{"formula": "AgHgAsS3", "sg": "Cc", "xc": "HSE06+D3(BJ)", "calculated widest gap near the Fermi level [eV]": 2.083, "calculated gap between filled and empty levels [eV]": 2.083, "experiment": "optical gap 1.9 eV (at an unstated temperature)"}
{"formula": "ZrSe₂ (zirconium diselenide)", "case": "two-dimensional (2D) nanosheet", "xc": "DFT (PBE)", "electron affinity [eV]": 5.12}
{"formula": "MnS (manganese(II) sulfide)", "sg": "R3̄m", "case": "substitutional antimony impurity at the manganese site, 1-in-14 replacement", "xc": "r2SCAN+rVV10", "net spin moment of the cell [μB]": 4, "largest spin moment on one atom [μB]": 4.281}
{"formula": "InGaSe₂", "sg": "P6₃mc", "case": "two-dimensional (2D) nanosheet, 2-layer slab", "xc": "HSEsol", "calculated band gap [eV]": 1.77}
{"formula": "zinc-blende indium(III) antimonide", "sg": "F4̄3m", "case": "(110) face, film 9.4 angstroms in thickness", "xc": "DFT (PBE)", "surface energy [J/m²]": 0.35}
{"formula": "romarchite (stannous oxide)", "case": "two-dimensional (2D) nanosheet, 3-layer slab", "xc": "RPBE+D3", "remark": "doubtful: it includes the strain energy of another functional's geometry", "cleavage energy [J/m²]": 0.31}
{"formula": "MoAs (molybdenum monoarsenide)", "sg": "P6₃/mmc", "case": "substitutional tungsten impurity at the molybdenum site (site 2 of 2), 1-in-16 replacement", "xc": "r2SCAN+SOC", "density of states within about 0.4 eV of the Fermi level [states/eV per atom]": 0.452}
{"formula": "Sn3Si5", "sg": "Pm", "xc": "DFT (r2SCAN)", "formation energy [eV per atom]": 0.14}
{"formula": "PdZrWS₆", "sg": "Cm", "case": "two-dimensional (2D) nanosheet, 1-layer", "xc": "r2SCAN+rVV10", "density of states within about 0.2 eV of the Fermi level [states/eV per atom]": 0.204}
{"formula": "Sn₅Si₂Ge₃", "sg": "R3m", "xc": "PET-OMat-S (machine-learned potential)", "volume [Å³ per atom]": 29.3}
{"formula": "MgGeO₃ (magnesium metagermanate)", "sg": "C2/m", "xc": "DFT (PBEsol)", "transverse speed of sound in a polycrystal [km/s]": 4.008, "elastic Debye temperature [K]": 598.9, "experiment": "MgGeO3 (ilmenite structure, R-3): transverse speed of sound 4.21 km/s (polycrystal)"}
{"formula": "In₆P₅Sb", "sg": "Pm", "case": "substitutional zinc impurity at the indium site (site 6 of 6), 1-in-12 replacement", "xc": "DFT (PBE)", "substitution energy [eV]": 0.32}
{"formula": "In₂GaP₃", "sg": "I4̄m2", "case": "substitutional magnesium impurity at the gallium site, -1% biaxial strain in the (001) plane (indexed on the ordered cell), 1 in 5", "xc": "PW91", "calculated widest gap near the Fermi level [eV]": 1.181, "calculated gap between filled and empty levels [eV]": 0.000}
{"formula": "NbW2CN2", "sg": "P-6m2", "case": "Bi substituting for W, under -2.4% of biaxial strain in the (0001) plane (on the ordered crystal's own axes), 1 in 8", "xc": "DFT (LDA)", "density of states within about 0.4 eV of the Fermi level [states/eV per atom]": 0.293}
{"formula": "Sc₂MnGeTe₅", "sg": "P3m1", "case": "neutral tellurium vacancy (site 3 of 5), 36 atoms per supercell", "xc": "DFT (LDA)", "remark": "doubtful: the moment doesn't fit the electron count, so bands are partly filled on this k-mesh", "net spin moment of the cell [μB]": 18.26, "largest spin moment on one atom [μB]": 4.334}
{"formula": "rutile molybdenum dioxide", "xc": "DFT (PBE)", "volume [Å³ per atom]": 11.6, "experiment": "volume 11.02 Å³/atom (diffraction)"}
{"formula": "YCoC₂", "sg": "Amm2", "case": "(010) face, film 4.5 angstroms in thickness", "xc": "DFT (r2SCAN)", "remark": "doubtful", "density of states within about 0.2 eV of the Fermi level [states/eV per atom]": 0.243}
{"formula": "Ga₅PAs₄", "sg": "R3m", "case": "(112̄0) face, film 6.0 angstroms in thickness", "xc": "DFT (r2SCAN)", "electron affinity [eV]": 4.72}
{"formula": "tetragonal tungsten(VI) oxide", "sg": "P4/ncc", "xc": "DFT (PBE)", "formation energy [eV per atom]": -2.16, "experiment": "WO3 (yellow, P21/c): formation enthalpy -840 kJ/mol (298 K)"}
{"formula": "CdZn₄S₅", "sg": "Cm", "case": "neutral zinc vacancy (site 4 of 4), 30 atoms per supercell", "xc": "rSCAN", "remark": "doubtful: the moment doesn't fit the electron count, so bands are partly filled on this k-mesh", "net spin moment of the cell [μB]": 1.629, "largest spin moment on one atom [μB]": 0.213}
{"formula": "Cd5S3SeTe", "sg": "R3m", "case": "(11-20) surface, 8.5 Å film", "xc": "DFT (PBEsol)", "ionization potential [eV]": 5.64}
{"formula": "TiSnS₄", "sg": "C2/m", "xc": "optB88-vdW", "volume [Å³ per atom]": 21.9}
{"formula": "In2Ga2SSe3", "sg": "P3m1", "xc": "DFT (LDA)", "remark": "doubtful: it includes the strain energy of another functional's geometry", "formation energy [eV per atom]": -0.50}
{"formula": "Cs₂PbCdBr₅Cl", "sg": "Pmmm", "xc": "SevenNet-0 (machine-learned potential)", "formation energy [eV per atom]": -1.40}
{"formula": "Mg₅Au", "sg": "R32", "case": "(101̄0) face, film 7.7 angstroms in thickness", "xc": "DFT (PBE)", "work function [eV]": 3.63}
{"formula": "fluorite-type Al₂Cu", "case": "(111) face, film 6.6 angstroms in thickness", "xc": "WC", "remark": "doubtful: it includes the strain energy of another functional's geometry", "surface energy [J/m²]": 1.38}
{"formula": "PdZnAl", "sg": "F4̄3m", "case": "(110) face, film 4.1 angstroms in thickness", "xc": "DFT (PBEsol)", "surface energy [J/m²]": 1.20}
{"formula": "PtNiGeSi", "sg": "P21/m", "case": "(010) surface, 3.5 Å film", "xc": "DFT (LDA)", "remark": "doubtful: it includes the strain energy of another functional's geometry", "surface energy [J/m²]": 1.53}
{"formula": "GaAl₂As₃", "case": "slab model of the (100) surface, ~8 Å thick ({110} of the parent cubic lattice)", "xc": "HSE06@PBE", "calculated band gap [eV]": 1.83}
{"formula": "VSi₅C₆", "sg": "P4̄m2", "xc": "DFT (PBE)", "density of states within about 0.4 eV of the Fermi level [states/eV per atom]": 0.219}
{"formula": "PbO (lead monoxide)", "case": "neutral oxygen vacancy in a sheet, 36 atoms per supercell", "xc": "DFT (PBE)", "electron affinity [eV]": 2.08}
{"formula": "wurtzite mercuric telluride", "case": "(112̄0) face, film 6.9 angstroms in thickness", "xc": "DFT (PBEsol)", "ionization potential [eV]": 5.17, "experiment": "HgTe (F-43m): ionisation energy 5.5 eV (photoelectric threshold)"}